Calculated properties

At the G₀W₀@r2SCAN (with r2SCAN's spin-orbit coupling added) level, monoclinic Pb2(BO3)F (Cm) shows a theoretical spin-orbit-corrected G0W0 minimum direct gap of 5.35 eV and a theoretical energy of the minimum direct gap above E_g in G₀W₀ with SO coupling of 0.31 eV.

According to r2SCAN, of the electrons alone, at long wavelengths, LiTlTe (Pnma) has an optical birefringence of 0.264 and a refractive index of 3.257.

At the PBEsol level, Ca3Be2Al7 (R-3m) shows a magnetic moment per atom of 0.00 μB/atom.

According to r2SCAN, Co3OsSb12 (R-3) has a magnetic moment per atom of 0.00 μB/atom.

At the PBEsol level, hexagonal SrCu (P63/mmc) shows a calculated density of 4.20 g cm⁻³ and a density of states at the Fermi energy of 0.58 per eV per atom.

According to r2SCAN+rVV10, Ti3C2O2 (R-3m) has a net transport spin polarization along the majority-spin direction of 0.0 %, an rms Fermi velocity of 3.98 10⁵ m/s, a smallest principal plasma frequency of 0.57 eV, an electron mean free path–resistivity product λρ_0 of 50.0 10⁻¹⁶ Ω m², a resistivity × electron MFP, best axis of 35.2 10⁻¹⁶ Ω m² and a resistivity × electron MFP, worst axis of 312.1 10⁻¹⁶ Ω m².

According to r2SCAN+rVV10, monoclinic Ti2O3F (C2/m) has a plasma energy (minimum over polarisation directions) of 1.08 eV, a solar absorptance of a flat surface of 69 %, a negative of the ratio of the real to the imaginary part of the permittivity at 633 nm of 0.95, a reflectance (633 nm) of 33 % and a reflectance contrast between polarisations at 633 nm of 74 points.

At the r2SCAN+rVV10 level, trigonal Cu2ICl (P-3m1) shows an atomic volume of 22.2 Å³ per atom.

According to r2SCAN+D4, hexagonal ICl (P63/m) has an atomic volume of 39.7 Å³ per atom. Measurements on ICl (P21/c) find a volume of 35.72 Å³/atom (diffraction).

At the r2SCAN+rVV10 level, trigonal InSbSe (P-3m1) shows an atomic volume of 30.9 Å³ per atom.

At the r2SCAN, for the best-conducting or the mean polarisation level, tetragonal HfTa12O29 (I-4m2) shows a first plasmon energy E_p (best-conducting or mean polarisation) of 2.00 eV.

According to r2SCAN, triclinic RbSbBrF3 (P-1) has an electron Fröhlich coupling constant α of 5.39, an E_b of the large electron polaron of 141.9 meV, a ⟨ħω_LO⟩ of 24 meV, an optical dielectric constant entering the Fröhlich polaron model of 2.84 and a static dielectric constant used in the polaron calculation of 7.5.

According to HSE06, hexagonal BN (P-6m2) has a theoretical E_g^dir of 5.95 eV. Experimentally, BN (hexagonal layered, P63/mmc) has a smallest direct gap of 6.36 eV (film, 300 K, photocurrent excitation spectroscopy).

According to vdW-DF3-opt2, orthorhombic ScTeCl (Pmmn) has an atomic volume of 28.1 Å³ per atom.

According to r2SCAN, RbLiO (P4/nmm) has a largest principal effective mass of holes of 6.54 m_0, a splitting between the top two valence bands at the VBM of 0.00 eV, a smallest vertical gap to the next band up among states near the conduction band edge of 2.57 eV and a smallest separation ΔE_min to the next band for near-edge hole states of 0.00 eV.

At the r2SCAN level, PtBe (P213) shows a calculated density of 14.34 g cm⁻³, a signed distance to the hull of all other phases (positive above) of 111 meV/atom, a cohesive energy per atom of 5.39 eV/atom and a density of states at the Fermi energy of 0.28 per eV per atom.